Computed values

Within DFT (PBEsol), manganese substituting for copper (MnCu) (next to 6 Cu and 6 Rh) in trigonal Rh3AgCu4 [P3m1] (25% Mn) is found to have a unit-cell edge length a of 2.645 angstrom, a lattice parameter c of 16.94 angstrom, an avg. dopant–NN distance (12 neighbors) of 2.568 angstrom and a ΔV/V (per-atom volumes) of -1.420 %.
The (110) surface of W2Mo [Cmme] (6.4 Å film) was studied in r2SCAN meta-GGA, where its work function equals 4.35 eV.
zinc-blende CdO was studied in PET-OMat-S (machine-learned potential), where its volume per atom equals 17.1 Å³ per atom. Experiment gives CdO (Fm-3m) a volume of 12.94 Å³/atom (diffraction).
Carbon substituting for nitrogen (CN) (next to 5 Sc and 1 Y) in tetragonal Y2Sc2InN5 [I4/mmm] (20% C) was studied in DFT (PBE), where its unit-cell edge length a equals 3.365 angstrom, its lattice parameter c equals 23.89 angstrom, its avg. dopant–NN distance (6 neighbors) equals 2.377 angstrom and its ΔV/V (per-atom volumes) equals 2.206 %.
trigonal ordered Ga0.5In0.5Sb [P3m1] was studied in r2SCAN meta-GGA, where its theoretical energy gap equals 0.00 eV. Measurements on Ga0.5In0.5Sb (alloy, F-43m) find a band gap of 0.43 eV.
Within DFT (PBEsol), W2Co5Mo [Cmmm] is found to have an average distance from Co to its 8 nearest neighbors of 2.551 angstrom.
The (001) surface of fcc Cu (3.6 Å film) was studied in BLYP (remark: doubtful), where its work function equals 4.36 eV. When it is measured, the work function is 4.59 eV (fcc, single crystal, (001) face).
zinc-blende SnC was studied in DFT (PBE), where its volume per atom equals 16.5 Å³ per atom.
The (11-20) surface of hexagonal LuLa [P-6m2] (10.6 Å film) was studied in r2SCAN meta-GGA, where its DOS near EF (about ±0.2 eV) equals 1.698 states/eV per atom.
Within SevenNet-l3i5 (machine-learned potential), a neutral missing nickel atom (VNi) (next to 4 Fe, 4 Ni and 4 Pt) in tetragonal Fe2Pt3Ni3 [P-4m2] (32-atom cell, from the pure elements) is found to have a defect formation energy of 1.48 eV.
Within DFT (PBE), the (100) surface of orthorhombic TaNiSi2 [Pmn21] (6.1 Å film) is found to have a DOS near EF (about ±0.2 eV) of 0.563 states/eV per atom.
orthorhombic AgTaS3 [Pnma] was studied in DFT (PBEsol), where its ΔHf equals -0.67 eV atom⁻¹.